Simulation summary

* MnPt in P4/mmm, no. 123: r2SCAN+D4 formation energy -0.76 eV/atom
* YNiSi3 in Cmmm: r2SCAN+rVV10 formation energy -0.73 eV/atom
* monoclinic NaSbS₂ in C2/c, no. 15: PBE+D3 formation energy -0.75 eV/atom
* geikielite (MgTiO₃): r2SCAN+D3 formation energy -3.28 eV/atom [measured: formation enthalpy -3.26 eV/atom (298 K, Kubaschewski's thermochemical tables)]
* half-Heusler DyNiSb: vdW-DF2 formation energy -0.81 eV/atom
* BaSi2O5 in Pnma: LDA formation energy -3.25 eV/atom [measured: formation enthalpy -2553 kJ/mol (298 K, calorimetry)]
* Na2WO4 in Fd-3m: HSE06, corrected for spin-orbit coupling formation energy -2.16 eV/atom [measured: formation enthalpy -1545 kJ/mol (reaction calorimetry)]
* Ba2ZnWO6 in Fm-3m: rVV10 formation energy -2.67 eV/atom
* GaAs: r2SCAN+rVV10 formation energy -0.44 eV/atom [measured: formation enthalpy -71 kJ/mol (298 K)]
* HfAg in P4/nmm: MACE-MPA-0 (a learned potential that was trained on PBE), at its own relaxed structure and not DFT's formation energy -0.13 eV/atom
* CdI2-type MgI₂: BEEF-vdW, with its ensemble's spread formation energy -1.07 eV/atom [measured: formation enthalpy -364.1 kJ/mol (quoted from a thermochemical compilation)]
* Ba3Er2P4S16 in Pbcn: PBE formation energy -1.18 eV/atom